Simulation summary

DFT-PBEsol predicts that trigonal Hf1 La1 Nb1 O6 (P-31c) (+1% (0001) biaxial strain) has a lowest optical-branch frequency at the BZ center (negative for an imaginary mode) of 65.54 cm⁻¹, a mean electronic dielectric constant ε∞ of 4.743, an orientationally averaged refractive index in the long-wavelength limit of 2.178 and a linear birefringence (e-ray index minus o-ray index) of -0.218.
DFT-PBEsol predicts that trigonal As5 Ga5 In1 Sb1 (P3m1) has a lowest optical-branch frequency at the BZ center (negative for an imaginary mode) of 31.77 cm⁻¹.
DFT-HSE06 predicts that YAgIn5 (P4/mmm) has a lowest optical-branch frequency at the BZ center (negative for an imaginary mode) of 49.79 cm⁻¹.
HSE06+D3(BJ) predicts that tetragonal Bi1 I2 O2 Y1 (P4mm) (+3% (001) biaxial strain) has a lowest optical-branch frequency at the BZ center (negative for an imaginary mode) of 36.98 cm⁻¹.
Measurements on unstrained InP (F-43m) find a thermal conductivity of 68 W/(m K) (300 K, handbook value). DFT-PBEsol gives InP (indium(III) phosphide) (-0.75% (110) biaxial strain) a lowest optical-branch frequency at the BZ center (negative for an imaginary mode) of 298.3 cm⁻¹, an average lattice thermal conductivity at 300 K of 62.85 W/(m·K) and a κl,avg (300 K, no isotope scattering) of 63.52 W/(m·K).
DFT-PBEsol gives rhombohedral Cd3 Hg1 Te4 (R3m) a lowest optical-branch frequency at the BZ center (negative for an imaginary mode) of 19.77 cm⁻¹.
Measurements on YVO4 (zircon, I41/amd) find a thermal conductivity of 9.6 W/(m K) (single crystal, along a, 300 K, undoped). Measurements on unstrained YVO4 (I41/amd) find a thermal conductivity of 8.9 W/(m K) (in the basal plane, 295 K, quasi-one-dimensional flash method) and a thermal conductivity of 12.1 W/(m K) (along c, 295 K, quasi-one-dimensional flash method). DFT-PBEsol gives wakefieldite (yttrium orthovanadate) (uniaxial [001] strain of +0.5%) a lowest optical-branch frequency at the BZ center (negative for an imaginary mode) of 89.15 cm⁻¹, an average lattice thermal conductivity at 300 K of 7.686 W/(m·K), a phonon thermal conductivity κph in the plane normal to c at 300 K of 6.751 W/(m·K), a κL along the c axis at 300 K of 9.558 W/(m·K) and a κl,avg (300 K, no isotope scattering) of 7.694 W/(m·K).
DFT-r2SCAN predicts that tetragonal Ni1 Ru1 Sc2 (P4/mmm) has a lowest optical-branch frequency at the BZ center (negative for an imaginary mode) of 141.9 cm⁻¹.
rigid-ion Morse (force field) gives monoclinic Mg2 O8 Si1 Sn1 Zn2 (C2/m) a lowest optical-branch frequency at the BZ center (negative for an imaginary mode) of 53.79 cm⁻¹.
MACE-MPA-0 (machine-learned potential) predicts that LaAgSi (I41md) has a lowest optical-branch frequency at the BZ center (negative for an imaginary mode) of 65.40 cm⁻¹.
PET-MAD-S 1.6 (machine-learned potential) gives IrPt5 (C2/m) a lowest optical-branch frequency at the BZ center (negative for an imaginary mode) of 72.07 cm⁻¹.
EAM (force field) predicts that tetragonal Ag2 Au1 Pt1 (P4mm) has a lowest optical-branch frequency at the BZ center (negative for an imaginary mode) of 66.93 cm⁻¹.
DFT-PBEsol gives monoclinic Al4 Ge3 P4 Si1 (Cm) a lowest optical-branch frequency at the BZ center (negative for an imaginary mode) of 63.11 cm⁻¹.
DFT-PBEsol predicts that HfWTi2C4 (R3m) (on the lattice of TaWTi2C4) has a lowest optical-branch frequency at the BZ center (negative for an imaginary mode) of 101.6 cm⁻¹.
DFT-r2SCAN predicts that Li2AgBiBr6 (R3) (+3% biaxial strain in the (0001) plane, other dimensions held) has a lowest optical-branch frequency at the BZ center (negative for an imaginary mode) of 36.84 cm⁻¹, a mean electronic dielectric constant ε∞ of 4.241, an orientationally averaged refractive index in the long-wavelength limit of 2.059 and a linear birefringence (e-ray index minus o-ray index) of -0.006.
DFT-r2SCAN gives tetragonal Ca2 Cs1 Rb1 Sb2 (P4mm) a lowest optical-branch frequency at the BZ center (negative for an imaginary mode) of 45.75 cm⁻¹, a mean electronic dielectric constant ε∞ of 5.474, an orientationally averaged refractive index in the long-wavelength limit of 2.340 and a linear birefringence (e-ray index minus o-ray index) of -0.139.
DFT-PBEsol gives trigonal Mg1 S4 Se2 Zn5 (P3m1) (-1% (0001) biaxial strain) a lowest optical-branch frequency at the BZ center (negative for an imaginary mode) of 33.35 cm⁻¹, a mean electronic dielectric constant ε∞ of 6.099, an orientationally averaged refractive index in the long-wavelength limit of 2.470 and a linear birefringence (e-ray index minus o-ray index) of 0.007.
DFT-r2SCAN predicts that LaNiCuGa (R3m) (-3% uniaxial strain along [1-100]) has a lowest optical-branch frequency at the BZ center (negative for an imaginary mode) of 79.31 cm⁻¹.
Experimentally, unstrained KNbO3 (orthorhombic, Amm2) has a thermal conductivity of 4 W/(m K). DFT-r2SCAN gives rhombohedral perovskite potassium niobium oxide (+2.4% (11-20) biaxial strain) a lowest optical-branch frequency at the BZ center (negative for an imaginary mode) of 161.4 cm⁻¹, an average lattice thermal conductivity at 300 K of 7.764 W/(m·K), a phonon thermal conductivity κph in the plane normal to c at 300 K of 8.195 W/(m·K), a κL along the c axis at 300 K of 6.901 W/(m·K) and a κl,avg (300 K, no isotope scattering) of 7.802 W/(m·K).
PET-OMat-S (machine-learned potential) predicts that monoclinic Ge3 Nb1 Pt2 (Pm) has a lowest optical-branch frequency at the BZ center (negative for an imaginary mode) of 73.20 cm⁻¹.
DFT-HSE06 gives Sc2AlIn (Fm-3m) a lowest optical-branch frequency at the BZ center (negative for an imaginary mode) of 172.8 cm⁻¹.
PET-MAD-S 1.6 (machine-learned potential) gives cubic Cd1 Cs2 F6 Na1 (Fm-3m) (+1.2% (001) biaxial strain) a lowest optical-branch frequency at the BZ center (negative for an imaginary mode) of 61.37 cm⁻¹.
DFT-PBEsol gives rhombohedral KPO3 (potassium metaphosphate) (R3m) a lowest optical-branch frequency at the BZ center (negative for an imaginary mode) of -35.27 cm⁻¹.
MACE-MPA-0 (machine-learned potential) predicts that tetragonal Au1 Zr1 (P4/nmm) has a lowest optical-branch frequency at the BZ center (negative for an imaginary mode) of 85.24 cm⁻¹.